With r²SCAN, we obtain for CsSrVO4 (P21/m) a volume per atom of 20 A^3/atom.
Calculations on PdLa2Ge (P21/m) with r²SCAN yield an unscreened plasma energy of the conduction electrons of 1.80 eV, a smallest principal value of unscreened ħω_p of 1.33 eV, an energy of the lowest-lying plasmon of 11.95 eV, a fraction of incident sunlight absorbed by an opaque specimen of 50 %, a daylight transmittance of a 10 nm film of 29 % and a width of the hyperbolic frequency range of 0.00 eV.
Calculations on C10H14MnO9 (P-1) with r2SCAN+rVV10 yield a Néel point of 2.8 K, a mean-field ordering temperature of 19 K, a Θ_CW of -11 K, an energy width of the spin-wave spectrum of 2.0 meV and a maximum magnon velocity of 1.4 km s⁻¹.
Calculations on Sc2PbSe4 (Pnma) with r2SCAN+rVV10 yield a CBM effective mass of 0.81 m0.
With r²SCAN, we obtain for W5V4Ta2 (P-1) an average Bader charge of Ta of 0.23 e, an average Bader charge of V of 0.58 e and an average Bader charge of W of -0.55 e.
With r2SCAN+rVV10, we obtain for 1T-niobium(IV) selenide (P-3m1) a plasma frequency of 4.14 eV, a r.m.s. Fermi speed of 4.95 ×10⁵ m/s, a ρ_0λ product of 14.9 ×10⁻¹⁶ Ω m², a smallest intraband plasma frequency of 2.43 eV, a maximum plasma energy ħω_p of 4.77 eV and an electrical resistivity times electron mean free path (ρ·λ) for transport along the best axis of 11.6 ×10⁻¹⁶ Ω m². In the lab, NbSe2 (P63/mmc) shows a plasma energy of 2.71 eV (in the basal plane, from the integrated optical conductivity, on a single crystal).
Calculations on Hf2GaAl3 (R-3m) with r²SCAN yield a volume per atom of 17 A^3/atom.
Calculations on Zn6Pt5 (Immm) with r²SCAN yield a Pt 5d contribution to N(E_F) in states per eV per Pt atom of 0.17 and a Zn 3d contribution to N(E_F) in states per eV per Zn atom of 0.007.